We ran PBEsol on Cu$_{2}$GeS$_{2}$Se [#44] and found that its formation energy per atom is -0.33 eV/atom.
We ran HSE06 on CaRu$_{2}$GeAs [#107] and found that its volume per atom is 17.8 Å³/atom.
We ran vdW-DF2 on Y$_{2}$In$_{2}$S [#166] and found that its volume per atom is 28.8 Å³/atom.
When In$_{3}$Ga$_{2}$Al$_{2}$N$_{7}$ [#119] is calculated with PBEsol, the bulk modulus B is 166 GPa.
Experiment gives unstrained HfO2 (P21/c) a volume of 11.53 Å³/atom (diffraction). We ran SCAN+rVV10 on t-HfO$_{2}$ (biaxial ε$_{∥}$ = -1.2%, (100) plane) and found that its volume per atom is 10.7 Å³/atom.
We ran HSE06 on LaSb$_{2}$O$_{4}$Cl [#123] and found that its calculated bandgap is 1.44 eV.
When Hg$_{4}$Mg$_{2}$SeTe$_{5}$ [#8] is calculated with SevenNet-l3i5 (machine-learned potential), the θ$_{D}$^el is 140.9 K.
We ran r²SCAN+SOC on ordered K$_{0.5}$Na$_{0.5}$InSi [#99] and found that its volume per atom is 26.7 Å³/atom.